Computed values

crystal, symmetry, case, expt., theory, computed electronic band gap [eV]
Rb2HfI6, Fm-3m, -, -, DFT-PBE, 2.14
NbIr3, Pm-3m, "(111) surface, 6.8 Å film", -, PW91, 0.00
monoclinic SiO2, Cc, "(010) face, 8.8 Å film", bulk SiO2 (amorphous): band gap 8.9 eV (approximate), DFT-PBE, 1.64
tetragonal ZnMgO2, P4/mmm, "(110) face, 8.6 Å film", Mg0.5Zn0.5O (alloy): band gap 4.5 eV (film), hybrid DFT (HSE06), 2.77
monoclinic VScAs2Br2, Pm, "free-standing 2D crystal, 1 layer", -, PBE+D3(BJ), 0.68
monoclinic Bi3SbS2Te4, Cm, "(010) face, 4.2 Å film", -, BLYP, 1.14
orthorhombic SnSiO4, P21212, -, -, PBE0@PBE, 5.17
hexagonal BN, P-6m2, -, optical gap 6.04 eV (deep-UV cryogenic micro-photoluminescence of the exciton), hybrid DFT (HSE06), 5.63
zinc blende CoN, -, "(110) face, 6.0 Å film", -, vdW-DF-cx, 0.00
monoclinic FePTe3, C2/m, "free-standing 2D crystal, 1 layer", -, DFT (r2SCAN), 0.28
trigonal Al2InScN4, P3m1, -, -, DFT-PBE, 1.63
Ta2O5, Cmmm, "(010) surface, 13.1 Å film", bulk Ta2O5 (phase not stated): band gap 3.9 eV, HSE06@PBE, 2.79
trigonal TiO2, P3221, -, "TiO2 (anatase, I41/amd): band gap 3.2 eV (bulk)", LAK, 4.04
rock salt GaP, -, -, "GaP (phase not stated): band gap 2.25 eV (298 K, from conductivity slope or optical absorption edge, not stated which)", RPBE, 0.00
fluorite CdF2, -, -, "band gap 7.8 eV (an indirect gap, at an unstated temperature)", HSE06@PBE, 5.10
zinc blende SnC, -, -, -, HSE06@PBE, 1.59